First-principles data

strontium zirconium titanium oxide (Sr₂ZrTiO₆) in No. 87, neutral Sr vacancy, 30 atoms per supercell by DFT-PBE -> largest atomic spin magnetic moment 0.183 μ_B
magnesium aluminum antimonide (Mg₄AlSb) in No. 166, neutral Mg vacancy (10-fold site), 24 atoms per supercell by BLYP (remark: doubtful) -> D(E) averaged from about 0.4 eV below to about 0.4 eV above E_F 0.254 states/eV per atom
chalcopyrite MgSiN₂(110) slab, 8.2 Å thick by HSE06@PBE -> valence band maximum below the vacuum level 6.24 eV
GeTe(001) slab in No. 62, 8.5 Å thick by DFT (LDA) -> valence band maximum below the vacuum level 4.78 eV
Zr2TiSnO8 in I-4m2 by LDA+U -> maximum zone-centre phonon frequency ω_max of the modelled cell 876.6 1/cm
tetragonal WSi₂, Si-site Ga, site fraction 1/18 by DFT-PBEsol -> unit cell dimension a 3.204 angstrom, lattice constant c 7.858 angstrom, average bond length at the dopant site (10 nearest neighbors) 2.638 angstrom, per-atom volume change ΔV/V_0 0.615 %
manganese tin chloride (MnSnCl₆) in No. 146 by DFT-PBE -> net magnetization 0.62 μB per atom
HfTiZr2O8 in C222, neutral O vacancy (next to 1 Hf and 2 Zr), 36-atom cell by DFT-r2SCAN -> theoretical largest spacing between adjacent energy levels near the Fermi level 2.856 eV, theoretical highest occupied to lowest unoccupied eigenvalue gap 0.504 eV
TaWN2 in P-6m2, (11-20) surface, 8.7 Å film by DFT-PBEsol -> D(E) averaged from about 0.2 eV below to about 0.2 eV above E_F 0.345 states/eV per atom
lanthanum iron aluminum oxide (La₂FeAlO₆) in No. 148 by DFT-PBE (remark: not the ground state) -> volume per atom 11.8 Å3/atom
MoSSe in Cm, sheet, 4 layers by PBE+D3(BJ) (remark: doubtful) -> electron affinity 4.24 eV
AgInS2 in Pna21, (010) surface, 8.2 Å film by r2SCAN+rVV10 -> specific surface energy 0.53 J/m2
1T-PtSe₂ in No. 164, freestanding sheet, 2 layers thick by DFT-PBE -> theoretical band gap 0.22 eV [experiment: PtSe2 (1T monolayer, P-3m1): band gap 1.79 eV (monolayer, film, scanning tunneling spectroscopy)]
NbTaMo₂ intermetallic in No. 139, neutral Nb vacancy, 32-atom simulation cell, -3% equibiaxial strain parallel to (001) by DFT-PBEsol -> average outward movement of the atoms coordinating the defect site -0.053 angstrom, maximum atomic displacement in the host lattice 0.058 angstrom
hexagonal InN(112̄0) slab, 7.1 Å thick by DFT-PBEsol -> electron affinity 4.90 eV [experiment: InN (P63mc): electron affinity 5.8 eV]
tungsten molybdenum oxide (WMoO₄) in No. 8 by PET-OMat-S+D3(BJ) (machine-learned potential) (remark: without LO-TO splitting) -> highest optical phonon frequency at Γ 663 1/cm
A15 Nb₃Ge in No. 223, neutral Nb vacancy, 32 atoms per supercell by DFT-PBEsol -> average outward movement of the atoms coordinating the defect site 0.001 angstrom, maximum atomic displacement in the host lattice 0.196 angstrom
gallium nitride (GaN), film with its surfaces parallel to the (110) planes, thickness ≈ 8 Å, In substituted for the outermost Ga by DFT-r2SCAN -> electron affinity 4.39 eV
zirconium telluride (ZrTe₂) in No. 164, neutral H in an interstitial position, 27 atoms per supercell by PBE+D3(BJ) -> D(E) averaged from about 0.4 eV below to about 0.4 eV above E_F 0.348 states/eV per atom
CuAl₃ intermetallic in No. 221 by DFT-r2SCAN -> theoretical band gap 0.00 eV
C15 Zn₂Hf in No. 227 by r2SCAN+SOC -> D(E) averaged from about 0.4 eV below to about 0.4 eV above E_F 0.888 states/eV per atom
chromium molybdenum sulfide (Cr₂MoS₆) in No. 12 by PBE+D3(BJ) -> unit cell dimension a 12.53 angstrom, lattice constant b 3.200 angstrom, lattice constant c 7.612 angstrom, mass per unit volume 4.483 g cm⁻³, mean nearest-neighbour (NN) spacing 2.271 angstrom, conventional unit-cell parameter β 107.7 degrees
tin germanide (SnGe) in No. 44, (010) slab, 6.6 Å layer with hydrogen surface passivation by DFT-PBE -> electron affinity 3.83 eV
SnHf₃Se₂S₆, neutral Se vacancy in a sheet, 36-atom cell, chemical potentials of the pure elements by DFT-PBEsol -> E_form 1.19 eV